We ran PET-MAD-S 1.6+D3(BJ) (machine-learned potential) on Y3CuSnS7 (P63) (+2% biaxial strain in the (0001) plane) and found that its atomic volume is 21.2 Å3/atom.
When the copper manganese arsenide CuMnAs (P4/nmm, No. 129) (-1% biaxial strain parallel to (001)) is calculated with HSE12 (remark: not the ground state; doubtful: it relaxed to a cell whose proportions differ from the given one's by over 8%), the atomic volume is 16.2 Å3/atom.
We ran DFT-LDA on ordered In0.5Al0.5P (P3m1, No. 156) (-1.5% biaxial strain parallel to (0001)) and found that its atomic volume is 21.8 Å3/atom.
We ran DFT (PBEsol) on ordered Mo0.75W0.25O3 (Cm, No. 8) and found that its atomic volume is 14.0 Å3/atom.
When MgAgAs-type TiPtGe is calculated with HSE06 hybrid DFT, the atomic volume is 17.4 Å3/atom.
When the potassium copper carbide KCuC2 (P4/mmm, No. 123) is calculated with LDA+SOC, the atomic volume is 20.5 Å3/atom. Experimentally, KCuC2 (P42/mmc) has a volume of 22.92 Å³/atom (diffraction).
When CrFe2Pd2 intermetallic (Fmmm, No. 69) is calculated with DFT (PBEsol) (remark: doubtful), the atomic volume is 12.5 Å3/atom.
We ran HSE06 hybrid DFT on ordered Cd0.5Zn0.5Se0.5Te0.5 (I2_12_12_1, No. 24) (at 4 gigapascals) and found that its atomic volume is 26.9 Å3/atom.
When PdAl2 (P-62m) is calculated with MEAM (force field), the atomic volume is 14.0 Å3/atom.
We ran MACE-MPA-0 (machine-learned potential) on the calcium silver selenide CaAg2Se2 (P-3m1, No. 164) and found that its atomic volume is 23.7 Å3/atom.
When BaAg2Br8 (I422) (+2% uniaxial strain along [110]) is calculated with PET-MAD-S 1.6 (machine-learned potential) (remark: doubtful: it relaxed to a cell whose proportions differ from the given one's by over 8%), the atomic volume is 34.3 Å3/atom.
When the gallium aluminum arsenide Ga2AlAs3 (P3m1, No. 156) is calculated with PET-OMat-S (machine-learned potential), the atomic volume is 23.7 Å3/atom.
When Heusler NbRu2Ga is calculated with r2SCAN meta-GGA, the atomic volume is 14.6 Å3/atom.
When Mo2Si3C5 (R3m, No. 160) (-0.5% uniaxial deformation along [0001]) is calculated with DFT (PBEsol), the atomic volume is 11.2 Å3/atom.
We ran PET-OMat-S+D3(BJ) (machine-learned potential) on Ga5AlSb6 (P31m) and found that its atomic volume is 28.9 Å3/atom.
We ran WC on Ag2CuIn intermetallic (F-43m, No. 216) and found that its atomic volume is 16.7 Å3/atom.